Computed values

Formula  Symmetry  System  Theory  Remark  Result  experimental value
rhombohedral SnGe$_{3}$S$_{2}$Se$_{2}$  R3m, No. 160  at 6 GPa  PBEsol  -  lowest zone-center optical phonon frequency (negative if imaginary) 53.62 cm⁻¹  -
2H-WS2  P63/mmc  -  GFN1-xTB (tight binding)  doubtful: it relaxed to a cell whose proportions differ from the given one's by over 8%; without LO-TO splitting  highest Γ-point phonon frequency 450 cm⁻¹  highest zone-centre phonon 438 cm⁻¹ (at 300 K, by infrared reflectance, on a pressed pellet)
orthorhombic BeZn$_{4}$Se$_{3}$Te$_{2}$  Imm2, No. 44  -0.5% uniaxial strain along [010]  PBEsol  -  lowest zone-center optical phonon frequency (negative if imaginary) 44.64 cm⁻¹  -
trigonal ordered AlP$_{0.5}$Sb$_{0.5}$  P3m1, No. 156  +3% uniaxial strain along [11-20]  PBEsol  -  lowest zone-center optical phonon frequency (negative if imaginary) 62.54 cm⁻¹; Tr(κ$_{L}$)/3 at 300 K 25.09 W/(m·K); in-plane (⊥ c) lattice thermal conductivity at 300 K 28.53 W/(m·K); c-axis κ$_{lat}$ at 300 K 18.21 W/(m·K); isotropic average of the lattice thermal conductivity tensor at 300 K in the absence of isotopic disorder 25.51 W/(m·K)  -
monoclinic MgBiSbF$_{8}$  Cm, No. 8  -  rVV10  doubtful: the cell and its end members may not have kept one structure  ΔH$_{mix}$ relative to MgSb$_{2}$F$_{8}$ (C2/m) and MgBi$_{2}$F$_{8}$ (C2/m) 4.428 meV atom⁻¹  -
Mo4S7Se  Cm  -  rev-vdW-DF2  -  computed energy band gap 0.84 eV  -
monoclinic Hf$_{2}$SnPtS$_{8}$  C2/m, No. 12  -  r2SCAN  -  effective mass of electrons 0.42 m_0  -
Sn2NbTe2  I4/mmm  -  HSE06+D3(BJ)  -  volume per atom 23.0 Å³ per atom  -
orthorhombic V$_{9}$Ti$_{2}$Re  Cmmm, No. 65  +3% biaxial strain in the (010) plane, other dimensions held  HSE03  -  computed energy band gap 0.00 eV  -
tetragonal Ga$_{2}$S$_{2}$Te  I4$_{1}$md, No. 109  +1.5% biaxial strain in the (110) plane  r2SCAN50  -  computed smallest valence-to-conduction band gap at the same k-point 5.442 eV  -
LuTeCl  P4/nmm  on the lattice of CeTeCl  r2SCAN  -  lowest zone-center optical phonon frequency (negative if imaginary) 17.68 cm⁻¹  -
8H-zinc sulfide  P6$_{3}$mc, No. 186  at 12 GPa  r2SCAN  doubtful  in-plane (⊥ c) lattice thermal conductivity at 300 K 26.22 W/(m·K)  ZnS (wurtzite, P63mc) at ambient pressure: thermal conductivity 27 W/(m K) (in the basal plane)
VCo  Pm-3m  -  mTASK  -  D(E) averaged from about 0.2 eV below to about 0.2 eV above E$_{F}$ 0.444 states/eV per atom; avg. Fermi velocity v$_{F}$ 3.071 10⁵ m/s; spin polarization near E$_{F}$ 70.61 %; maximum local spin moment 1.637 μB  -
wurtzite BeTe  P63mc  +1.5% biaxial strain in the (11-20) plane  WC  -  volume per atom 22.7 Å³ per atom  -
rhombohedral Sc$_{2}$ZnAl$_{3}$  R$\bar{3}$m, No. 166  +1.5% biaxial strain in the (0001) plane  PET-OMat-S (machine-learned potential)  -  strain energy 4.470 meV atom⁻¹; ⟨σ$_{∥}$⟩ (tension positive) 2.605 GPa  -
orthorhombic SrSiAsP  I2$_{1}$2$_{1}$2$_{1}$, No. 24  -  r2SCAN+D3(BJ)  -  average ε$_{∞}$ 9.039; mean long-wavelength refractive index 3.006  -